Calculated properties

| Compound | Space group | Case | Method | Theoretical band gap [eV] | experiment |
|---|---|---|---|---|---|
| Mn₄O₄(HF)₂(H₅O₂)(OH)₄F₅ | P-1 | - | HSE06 | 2.64 | - |
| Cs₃SbO₃(O₂) | P2₁2₁2₁ | non-spin-polarized | r2SCAN | 3.49 | - |
| TiO(SO4) | Pnma | - | HSE06 | 5.00 | - |
| NaSrPaZrO₆ | P2₁ | - | HSE06 | 5.42 | - |
| OsIrSiP₇ | P1 | - | DD-r²SCANH with spin-orbit coupling | 1.77 | - |
| Zn₅Ti₄Ta₂O₁₈ | R-3 | - | r²SCANh | 4.56 | - |
| CuZn2InO4 | P-3m1 | - | HSE06 | 1.77 | - |
| Cu₂Ga₂TeS₃ | C2 | - | DD-r²SCANH with spin-orbit coupling | 1.73 | - |
| GeSi₅C₆ | P3m1 | - | r²SCAN+rVV10 | 2.06 | - |
| CdBON | R-3c | - | HSE06 | 3.51 | - |
| LuNiSi₂ | Cmcm | - | r2SCAN | 0.00 | - |
| KLi₃Nb₄O₈ | P-3m1 | - | HSE06 | 2.36 | - |
| B₂AsP | P3m1 | - | r²SCAN+rVV10 | 0.94 | - |
| LiCaYMg₃N₄ | P1 | - | r²SCAN+rVV10 | 2.53 | - |
| LiZnP | F-43m | - | HSE06 | 1.87 | band gap = 2.04 eV (half-Heusler) |
| CsRbSn₂I₆ | Pmc2₁ | - | G0W0 with spin-orbit coupling | 1.58 | Cs0.5Rb0.5SnI3 (alloy, Pnma): band gap = 1.5 eV (film, photoluminescence peak) |
| Mg2Zn2Ta2O9 | P-3c1 | - | DD-r²SCANH with spin-orbit coupling | 6.48 | - |
| Li₄HfS₄ | Pnma | - | r2SCAN | 4.00 | - |
| Ga₃Al₄Sb₇ | Imm2 | - | r2SCAN | 1.08 | - |
| BaBiO2(NO3) | Cm | - | HSE06 | 3.38 | - |
| CdZnSeS | Pca2₁ | - | HSE06 | 2.29 | Cd0.5Zn0.5S0.5Se0.5 (wurtzite, P63mc): band gap = 2.43 eV (film, 300 K, optical transmission) |
| LaAsO₃ | P2₁/c | - | HSE06 | 4.98 | - |
| Hf₂ZrTi₂Os₅Ir₅Al₅ | P4mm | - | HSE06 | 0.00 | - |
| AgTa₃Se₆ | Cmc2₁ | - | HSE06 | 0.00 | - |
| BiRhHf₁₄Ti₈O₄₈ | Cmm2 | - | r²SCANh | 2.06 | - |
| NaCa₃SiS₃ | Pban | - | HSE06 | 1.28 | - |
| B-V₂O₅ | C2/c | - | HSE06 | 2.64 | V2O5 (Pmmn): band gap = 2.17 eV |
| Cd₁₅PbGe₈Si₈P₃₂ | P1 | - | r²SCANh | 1.07 | - |
| Li₂Tl₃AgIn₆Se₁₂ | I-4 | - | HSE06 | 1.02 | - |
| BeAu₂O₃(OH)F | Cmcm | - | HSE06 | 3.12 | - |
| gamma-Sn₃N₄ | - | - | r2SCAN | 0.91 | band gap = 1.6 eV (γ, spinel, direct, approximate) |
| BaPt2In2 | I4/mmm | - | r2SCAN | 0.00 | - |